First-principles data

Task: estimate the DFT-r2SCAN result for NaVSi2O6 [C2/c].
Answer: spin moment at the V site 1.50 μ_B

Task: estimate the vdW-DF3-opt2 result for forsterite (Mg2SiO4) [Pnma].
Answer: B0 124 GPa
Experimentally, it has a bulk modulus of 125 GPa (olivine, single crystal, 300 K, high-pressure single-crystal X-ray diffraction).